Calculated properties

Calculations on CsCl-type InLa (space group Pm-3m) with r2SCAN+SOC yield a theoretical band gap of 0.00 eV. With optB86b-vdW, we obtain for Ca2MgAuN (space group P4/mmm) (on the lattice of Ca2MgZnN) a N(E) within ~0.2 eV of E_F of 0.554 states/eV per atom. With M06-HF, we obtain for orthorhombic BaCu2Se2 ((001) plane strained biaxially by +1.2%) a theoretical band gap of 6.92 eV. In the lab, BaCu2Se2 (Pnma) shows an optical gap of 1.8 eV (roughly, at room temperature, by optical transmission and diffuse reflectance, on a polycrystal). Calculations on Be2Cd3SSe4 (space group I-4m2, no. 119) ((001) plane strained biaxially by -1.5%) with DFT-HSE06 yield a theoretical band gap of 1.94 eV. Calculations on C4H8N2O4 (space group C2/m, no. 12) with rVV10 yield a wavenumber of the lowest-lying optical phonon at the Brillouin zone centre (negative if imaginary) of 85.79 1/cm. Calculations on UWN4 (space group P4/mmm, no. 123) (under biaxial strain of +1.5% in the (001) plane, other dimensions fixed) with DFT-r2SCAN yield a N(E) within ~0.2 eV of E_F of 0.321 states/eV per atom, a strain energy of 11.38 meV atom⁻¹ and a mean in-plane stress σ_∥ (positive = tensile) of 10.71 GPa. With DFT-r2SCAN, we obtain for CsBaH3 (space group Pm-3m) a ΔH_f of -0.40 eV atom⁻¹. Calculations on MgIn2HfO6 (space group R-3) (-1.5% uniaxial strain along [1-100]) with DFT-HSE06 yield a theoretical band gap of 4.27 eV. With DFT-r2SCAN, we obtain for Nb3VAs4Te4 (space group C2, no. 5) (under 8 GPa) a magnetic moment per atom of 0.18 μB/atom. With DFT-HSE06, we obtain for Pt2AuAl (space group P4/mmm, no. 123) a N(E) within ~0.2 eV of E_F of 0.191 states/eV per atom. Calculations on KFeO3 (space group Pm-3m, no. 221) (spiral magnetic structure, 120° turn angle) with DFT-HSE06 yield a theoretical band gap of 0.00 eV. With DFT-PBEsol, we obtain for In5AlP6 (space group Pm, no. 6) ((010) plane strained biaxially by +1.5%) a volume per atom of 25.0 Å³/atom. With SevenNet-0 (machine-learned potential), we obtain for Sr3Ta2O3S4 (space group P6_3, no. 173) a Hill shear modulus of 18.83 GPa, a VRH Young's modulus of 49.97 GPa, an elastic constant C11 of 62.75 GPa, an elastic constant C12 of 34.04 GPa, an elastic constant C13 of 37.75 GPa and an elastic constant C33 of 99.53 GPa. Calculations on Ga6P4SbAs (space group C222, no. 21) with GW (G0W0@r2SCAN) yield a theoretical E_g (direct) of 1.629 eV. With DFT-HSE06, we obtain for Ta2TiMoSi4 (space group Pmm2, no. 25) a volume per atom of 15.2 Å³/atom. Calculations on I3F (space group Cmc2_1, no. 36) with r2SCAN+D3(BJ) yield a directionally averaged hole effective mass (harmonic mean) of 1.667 m_e. With WC, we obtain for silicon ditelluride (SiTe2) (space group I4/mcm, no. 140) (under 3 GPa) a volume per atom of 23.7 Å³/atom. With rev-vdW-DF2, we obtain for Pd2AsTe3 (space group P-3m1, no. 164) a ΔH_f of -0.26 eV atom⁻¹. With DFT-PBEsol, we obtain for Ti3Nb3Ir2 (space group Pmm2, no. 25) a Debye temperature (elastic) of 376.8 K. Calculations on Pd2CoSn4 (space group C2/m, no. 12) ((001) plane strained biaxially by +3%) with TASK yield a N(E) within ~0.2 eV of E_F of 0.430 states/eV per atom. Calculations on Ta4Ir5P5 (space group I-4, no. 82) (under 6 GPa) with DFT-HSE06 (remark: doubtful) yield an electron effective mass of 0.48 m_e. With DFT-HSE06, we obtain for Sn2ZrO4 (space group P4_2/mbc, no. 135) a K_0 of 61 GPa. Calculations on Cs2N3Br (space group P4/mbm, no. 127) with DFT-PBEsol yield a total (electronic + ionic) dielectric constant of 7.0. With r2SCAN+SOC, we obtain for Hf (space group Im-3m) a volume per atom of 22.1 Å³/atom. Measurements on Hf (P63/mmc) find a volume of 22.35 Å³/atom (diffraction).